Calculated properties

According to r2SCAN+U, ZnNiSi₂O₆ (C2/c, monoclinic) (remark: without LO-TO splitting) has a top zone-centre optical mode of 1066 cm^-1.
At the r2SCANh level, Ca₂₃ZnSn₄O₃₂ (Cmmm, orthorhombic) (remark: without LO-TO splitting) shows a top zone-centre optical mode of 565 cm^-1.
At the r²SCAN level, clinoenstatite (MgSiO3) (P21/c) (remark: without LO-TO splitting) shows a top zone-centre optical mode of 1151 cm^-1. When MgSiO3 (R-3) is measured, the highest zone-centre phonon is 802 cm⁻¹ (powder, 293 K, Raman spectroscopy).
At the HSE level, La3YO6 (Ia-3) (remark: without LO-TO splitting) shows a top zone-centre optical mode of 537 cm^-1.
At the r²SCAN level, aluminate sodalite Sr₄Al₆O₁₂Se (remark: without LO-TO splitting) shows a top zone-centre optical mode of 937 cm^-1.
According to r2SCAN0, Ba₇PbAl₁₆O₃₂ (P3, trigonal) (remark: without LO-TO splitting) has a top zone-centre optical mode of 952 cm^-1.
At the r²SCAN level, Ti₃GeO₈ (P2/m, monoclinic) (remark: without LO-TO splitting) shows a top zone-centre optical mode of 822 cm^-1.
At the r²SCAN level, TeSO₄ (Cc, monoclinic) (remark: without LO-TO splitting) shows a top zone-centre optical mode of 1028 cm^-1.
At the r²SCAN level, Hf₇SiO₁₆ (P1, triclinic) (remark: without LO-TO splitting) shows a top zone-centre optical mode of 824 cm^-1.
At the r²SCAN level, Zn2AuAlS4 (I-42m) (remark: without LO-TO splitting) shows a top zone-centre optical mode of 454 cm^-1.
According to HSE, strontium metavanadate (SrV₂O₆) (Pnma, orthorhombic) (remark: without LO-TO splitting) has a top zone-centre optical mode of 1107 cm^-1.
According to HSE, Hf₃GeO₈ (I4̄2m, tetragonal) (remark: without LO-TO splitting) has a top zone-centre optical mode of 781 cm^-1.
At the r²SCAN level, copper(I) tetracyanoborate (CuBC₄N₄) (P4̄3m, cubic) (remark: without LO-TO splitting) shows a top zone-centre optical mode of 2315 cm^-1.
At the r²SCAN level, Bi₄Ta₂O₁₁ (P1̄, triclinic) (remark: without LO-TO splitting) shows a top zone-centre optical mode of 902 cm^-1.
According to r²SCAN, Ba₆La₂Ga₄O₁₅ (Cc, monoclinic) (remark: without LO-TO splitting) has a top zone-centre optical mode of 707 cm^-1.
At the r²SCAN level, calcium metavanadate (CaV₂O₆) (C2/m, monoclinic) (remark: without LO-TO splitting) shows a top zone-centre optical mode of 1001 cm^-1. Experiment gives it a highest zone-centre phonon of 958 cm⁻¹ (powder, Raman spectroscopy).
At the r²SCAN level, thenardite-type cadmium orthosilicate (remark: without LO-TO splitting) shows a top zone-centre optical mode of 935 cm^-1.
At the HSE level, GeSi₃O₈ (P3₂21, trigonal) (remark: without LO-TO splitting) shows a top zone-centre optical mode of 1188 cm^-1.
According to r²SCAN, Ruddlesden-Popper SrNdCoO₄ (I4mm, tetragonal) (remark: without LO-TO splitting) has a top zone-centre optical mode of 599 cm^-1.
At the r²SCAN level, perovskite samarium chromite (remark: without LO-TO splitting) shows a top zone-centre optical mode of 712 cm^-1.
At the r²SCAN level, AgAuSc2O4 (P-3m1) (remark: without LO-TO splitting) shows a top zone-centre optical mode of 697 cm^-1.
At the r²SCAN level, Ba₆La₂In₄O₁₅ (Cc, monoclinic) (remark: without LO-TO splitting) shows a top zone-centre optical mode of 643 cm^-1.
According to PBEsol+U, Sr₂PaO₄ (Pbam, orthorhombic) (remark: without LO-TO splitting) has a top zone-centre optical mode of 567 cm^-1.
According to r²SCAN, lead tetraborate (PbB₄O₇) (Pmn2₁, orthorhombic) (remark: without LO-TO splitting) has a top zone-centre optical mode of 1332 cm^-1.
According to r²SCAN, AcNbO₄ (I4₁/a, tetragonal) (remark: without LO-TO splitting) has a top zone-centre optical mode of 814 cm^-1.
According to r²SCAN, CaLaGa₃O₇ (Cmm2, orthorhombic) (remark: without LO-TO splitting) has a top zone-centre optical mode of 798 cm^-1.
At the r²SCAN level, hafnon (hafnium silicate) (remark: without LO-TO splitting) shows a top zone-centre optical mode of 1026 cm^-1. Experiment gives HfSiO4 (I41/amd) a highest zone-centre phonon of 1022 cm⁻¹ (powder, Raman spectroscopy).
According to HSE, tellurium trioxide (TeO₃) (R3̄c, rhombohedral) (remark: without LO-TO splitting) has a top zone-centre optical mode of 895 cm^-1.
According to r2SCAN+rVV10, MgHgZn2Se4 (I-42m) (remark: without LO-TO splitting) has a top zone-centre optical mode of 314 cm^-1.
At the PBE0 level, Sr₃CaO₄ (Pm3̄m, cubic) (remark: without LO-TO splitting) shows a top zone-centre optical mode of 351 cm^-1.
At the HSE level, Y2SiO5 (C2/c) (remark: without LO-TO splitting) shows a top zone-centre optical mode of 978 cm^-1.
At the r²SCAN level, La₂ZnO₄ (Pnma, orthorhombic) (remark: without LO-TO splitting) shows a top zone-centre optical mode of 662 cm^-1.